First-principles data

RuAgZnSn (space group F-43m), on the lattice of RuRhZnSn by optB88-vdW -> DOS within ~0.2 eV of EF 0.546 states/eV per atom, ⟨vF⟩ 6.035 10⁵ m/s
AgAlS2 (space group P3m1, #156), (0001) biaxial strain, ε = -3% by DFT (r2SCAN) -> length of lattice vector a 3.411 Å, unit-cell edge length c 6.960 Å, crystallographic density Dx 4.710 g/cm^3, average nearest-neighbour interatomic distance 2.384 Å, shortest center-to-vertex distance in the Ag coordination polyhedron 2.421 Å, largest Ag–ligand distance in the first coordination shell 2.704 Å [expt.: unstrained AgAlS2 (chalcopyrite, I-42d): density 3.94 g/cm³; unstrained AgAlS2 (P3m1): a = 3.5, c = 6.84 Å (diffraction)]
CaMg2Cu3 (space group P4/mmm, #123) by HSE12 -> V/N 18 A^3/atom
Sr2Ir2AlSi (space group P4mm, #99), (001) biaxial strain, ε = -3% by SCAN -> calculated VBM–CBM gap 0.0 eV
CdGeTeO6 (space group P312, #149) by DFT-PBEsol -> Hill shear modulus 55.13 GPa, aggregate Young's modulus Y (VRH) 144.9 GPa, single-crystal elastic constant C11 284.4 GPa, single-crystal elastic constant C12 135.9 GPa, single-crystal elastic constant C13 70.93 GPa
Ti3Pt (space group Pm-3n), -2% biaxial strain in the (111) plane by hybrid DFT (HSE06) -> DOS within ~0.2 eV of EF 0.817 states/eV per atom, strain energy Es 9.020 meV per atom, average in-plane stress (tensile positive) -4.908 GPa
Mg2ScPd (space group F-43m) by hybrid DFT (HSE06) -> calculated VBM–CBM gap 0.0 eV
chalcopyrite ZnSiAs2 (space group I-42d), at 2 GPa by hybrid DFT (HSE06) -> V/N 21 A^3/atom
Al3InP4 (space group Cm) by DFT (r2SCAN) -> crystallographic density Dx 3.060 g/cm^3, average nearest-neighbour interatomic distance 2.387 Å, length of lattice vector a 14.62 Å, cell parameter along the b axis 3.934 Å, unit-cell edge length c 6.814 Å, conventional-cell β 117.7 °
ordered Ga0.5Al0.5Bi (space group I-42d, #122) by PET-OMat-S (machine-learned potential) -> E_f 0.1 eV atom⁻¹
PbGe4SiN8 (space group R3m, #160) by DFT (r2SCAN) -> crystallographic density Dx 7.208 g/cm^3, average nearest-neighbour interatomic distance 1.912 Å, length of lattice vector a 5.893 Å, unit-cell edge length c 14.66 Å, mean distance d_avg of the 6 nearest atoms from the Pb site 2.175 Å
TiPdCuIn (space group F-43m, #216) by PET-OMat-S (machine-learned potential) -> Hill shear modulus 32.29 GPa, aggregate Young's modulus Y (VRH) 89.29 GPa, single-crystal elastic constant C11 139.3 GPa, single-crystal elastic constant C12 120.5 GPa, single-crystal elastic constant C44 68.89 GPa, VRH Poisson's ratio 0.383
K2AuF (space group R-3m, #166) by r2SCAN-L -> hole eff. mass (directional harmonic avg.) 1.739 mₑ
CdRhPdZn (space group F-43m, #216), in the MgRhPdZn lattice by DFT (r2SCAN) -> lowest zone-center optical phonon frequency (negative if imaginary) 176.2 1/cm
Nb3C2 (space group P4/mbm, #127) by DFT-PBEsol (remark: without LO-TO splitting) -> top zone-centre optical mode 548 1/cm
In4Au4BiSb3 (space group P-43m, #215), in the In4Ni4BiSb3 lattice by revTPSS -> DOS within ~0.4 eV of EF 0.446 states/eV per atom
Zn3HgW2O8 (space group P1, #1) by DFT-PBEsol -> low-frequency dielectric constant 20
Al4NSb3 (space group I-42m, #121) by r2SCAN-L -> calculated VBM–CBM gap 0.3 eV
PtAl3 (space group P-3m1), on the lattice of CuAl3 by DFT (r2SCAN) -> resistivity–mean free path product in the basal plane 9.199 10⁻¹⁶ Ω m², out-of-plane (c-axis) ρλ product 6.750 10⁻¹⁶ Ω m²
CsAlS2 (space group C2/c, #15) by DFT (r2SCAN) -> lowest zone-center optical phonon frequency (negative if imaginary) 38.15 1/cm, mean electronic dielectric constant ε∞ 3.254, n∞ (orientational average) 1.804
Ba2Te2Se3S (space group Fmm2, #42) by DFT (r2SCAN) -> calculated VBM–CBM gap 0.0 eV
RbKZnSn (space group P21/m, #11), (001) biaxial strain, ε = +2.4% by CHGNet 0.3.0+D3(BJ) (machine-learned potential) (remark: doubtful: it relaxed to a cell whose proportions differ from the given one's by over 8%) -> lowest zone-center optical phonon frequency (negative if imaginary) -76.93 1/cm
Ba3SnS4 (space group Pmm2, #25), external pressure of 4 GPa by DFT-PBEsol -> lowest zone-center optical phonon frequency (negative if imaginary) 36.28 1/cm
ZrNbSn (space group I4/mmm, #139) by MACE-MPA-0 (machine-learned potential) -> Hill shear modulus 52.37 GPa, aggregate Young's modulus Y (VRH) 139.4 GPa, single-crystal elastic constant C11 162.9 GPa, single-crystal elastic constant C12 128.9 GPa, single-crystal elastic constant C13 106.1 GPa, single-crystal elastic constant C33 236.2 GPa
InAlSe3 (space group Cc, #9) by rev-vdW-DF2 -> calculated VBM–CBM gap 1.2 eV
HfNbCS (space group P-6m2, #187) by hybrid DFT (HSE06) (remark: doubtful: it includes the strain energy of another functional's geometry) -> E_f -1.2 eV atom⁻¹
VAu3 (space group P4/nmm, #129) by DFT-PBEsol -> B0 178 GPa
TaNb3 (space group P2/m), on the lattice of TaMo3 by DFT (LDA) (remark: doubtful) -> ⟨vF⟩ 4.808 10⁵ m/s
Fr2NbSeI4Cl (space group I4mm, #107) by DFT (r2SCAN) -> conduction-band effective mass 1.06 mₑ
Ta2NbSi2 (space group P4/mbm, #127) by DFT-PBEsol -> lowest zone-center optical phonon frequency (negative if imaginary) 66.61 1/cm
RbCsMgBr2Cl2 (space group I4mm, #107) by DFT (r2SCAN) -> conduction-band effective mass 0.39 mₑ
CdHg4SeTe4 (space group R3m, #160) by Stillinger-Weber (force field) -> single-crystal elastic constant C44 14.56 GPa, VRH Poisson's ratio 0.336, longitudinal acoustic velocity (polycrystalline average) 2.925 km s⁻¹, vt (polycrystal) 1.454 km s⁻¹, Debye temperature derived from elastic moduli 152.1 K